Simulation summary

In the lab, MgCrF6 (R-3) shows a volume of 12.29 Å³/atom (diffraction). trigonal MgCrF6 (magnesium chromium fluoride) (P312) was studied in DFT (PBEsol), where its average volume per atom equals 11.3 A^3/atom. Sodium replacing lithium (Na_Li) in cubic LiWF6 (lithium tungsten fluoride) (Fm-3m) (1 in 4) was studied in r2SCAN+SOC (remark: doubtful: the average over energy may be far from the value at the Fermi level itself, and can even change the other way), where its electronic DOS in a window of about ±0.4 eV centered on the Fermi energy equals 0.723 states/eV per atom. Within HSE06 hybrid DFT, hexagonal Sc3ZnO (scandium zinc oxide) (P63/m) (remark: doubtful) is found to have an electronic DOS in a window of about ±0.4 eV centered on the Fermi energy of 0.646 states/eV per atom. tetragonal Sr2PoS (P4/mmm) was studied in SG4 (remark: doubtful: it includes the strain energy of another functional's geometry), where its ΔE_mix vs. Fm-3m SrPo and Fm-3m SrS equals 147.1 meV per atom. tetragonal Au5Cu4Ge (gold copper germanide) (P4/mmm) was studied in r2SCAN meta-GGA, where its lattice constant a equals 3.101 angstrom, its cell parameter along the c axis equals 15.84 angstrom, its density ρ equals 14.29 g cm⁻³, its mean nearest-neighbour distance equals 2.684 angstrom and its smallest interatomic separation equals 2.654 angstrom. A neutral selenium-on-gallium antisite defect (Se_Ga) (site 6 of 7) in trigonal ordered Ga0.875Al0.125Te0.5Se0.5 (P3m1) (48-atom cell, from the pure elements) was studied in r2SCAN meta-GGA (remark: doubtful: it includes the strain energy of another functional's geometry), where its ΔE_f equals 2.55 eV. orthorhombic Ta2WTiC4 (tantalum tungsten titanium carbide) (Cmmm) was studied in optPBE-vdW, where its electronic DOS in a window of about ±0.4 eV centered on the Fermi energy equals 0.341 states/eV per atom. Cd substituting for Al in Nb2Cr3Al (R-3m) (1 in 4) was studied in PET-OMat-S (machine-learned potential), where its substitutional energy equals 2.46 eV. When EuNiGe3 (I4mm) is measured, a = 4.337, c = 9.88 Å (BaNiSn3-type tetragonal, 300 K, powder XRD). tetragonal EuNiGe3 (europium nickel germanide) (I4mm) was studied in DFT (PBEsol), where its lattice constant a equals 4.286 angstrom and its cell parameter along the c axis equals 9.723 angstrom. Within WC, the neutral tungsten vacancy (V_W) in orthorhombic Nb-W-Ru-Co compound NbWRuCo5 (Pmm2) (32-atom cell) is found to have an electronic DOS in a window of about ±0.4 eV centered on the Fermi energy of 1.264 states/eV per atom. Within optB86b-vdW, antimony replacing niobium (Sb_Nb) in 2H-NbS2 (1 in 8) (remark: doubtful: it includes the strain energy of another functional's geometry) is found to have a substitutional energy of 4.20 eV. Lanthanum replacing yttrium (La_Y) in monoclinic Y-Au-Al compound YAu8Al2 (C2/m) (1 in 4) was studied in PET-MAD-S 1.6 (machine-learned potential), where its substitutional energy equals 0.11 eV.